compound, symmetry, system, experimental value, method, remark, result
ordered Hf0.5Ti0.5O2, Pmc2_1, -, -, PBEsol, doubtful, b lattice parameter 9.316 Å
GeTe, -, two-dimensional (2D) nanosheet, -, PBE, doubtful, b lattice parameter 4.367 Å
monoclinic KCrF3, -, -, "b = 8.587 Å (10 K, neutron powder diffraction, on the paper's own axes)", PBE, -, b lattice parameter 8.811 Å; lattice parameter c 5.890 Å; calculated density 3.227 g/cm³; average nearest-neighbor distance 2.151 Å; β (conventional cell) 132.4 deg; average distance between Cr and its 4 nearest neighbours 2.001 Å
ordered Sn0.5Ge0.5Te, Cm, -, -, LDA, -, b lattice parameter 4.275 Å; lattice parameter c 7.435 Å; calculated density 6.646 g/cm³; average nearest-neighbor distance 2.890 Å; β (conventional cell) 109.5 deg; closest atom–atom distance 2.825 Å